DFT results

At the hybrid DFT (HSE06) level, K3AuSn4 [Pmmn] (at 3 gigapascals) shows a computed minimum direct energy gap of 0.719 eV.
According to DFT-LDA, ZrSb2O6F2 [P-3m1] (remark: doubtful: it includes the strain energy of another functional's geometry) has a formation enthalpy of -2.2 eV per atom.
According to hybrid DFT (HSE06), Mg3ZnGa2P2N8 [P1] has a volume per atom of 11 Å3/atom.
At the PBEsol0 level, C2N2Te [Cmce] shows a computed E_gap of 4.9 eV.
At the DFT (r2SCAN) level, TaSn2 [Fddd] shows a volume per atom of 22 Å3/atom. As measured, it has a volume of 22.04 Å³/atom (diffraction).
According to DFT (PBEsol), MnCoBi3 [Cmmm] (+3.6% shear strain between [001] and [010]) has an average nearest-neighbor distance ⟨dNN⟩ of 2.660 Å, a shortest Co nearest-neighbour distance of 2.573 Å and a maximum first-shell bond length around cobalt of 2.719 Å.
According to hybrid DFT (HSE06), BaPb5O6 [C2/m] has a computed E_gap of 1.5 eV.
At the rVV10 level, C5H9I4Hg2NO2 [P1] shows a volume per atom of 17 Å3/atom.
According to DFT (PBEsol), AgMnBi [P4/nmm] has a formation enthalpy of 0.4 eV per atom.
According to DFT (r2SCAN), gallium ferrite (FeGaO3) [P6_3/mmc] (↑↑ spin arrangement) has a maximum site-projected spin moment of 4.170 μ_B. Experimentally, FeGaO3 (Pna21) has an ordered moment of 3.9 μB (for Fe, Fe1 site).
At the PBEsol+DMFT level, Co2FeSi [Fm-3m] (+3% uniaxial strain along [111], other dimensions held) shows a maximum long-time d-shell magnetic moment in the paramagnetic phase of 2.517 μ_B and a largest unscreened (instantaneous) d-shell local moment of 2.723 μ_B.
At the SCAN0 level, CsMg3ZnPAs2 [Pmm2] shows a computed E_gap of 2.7 eV.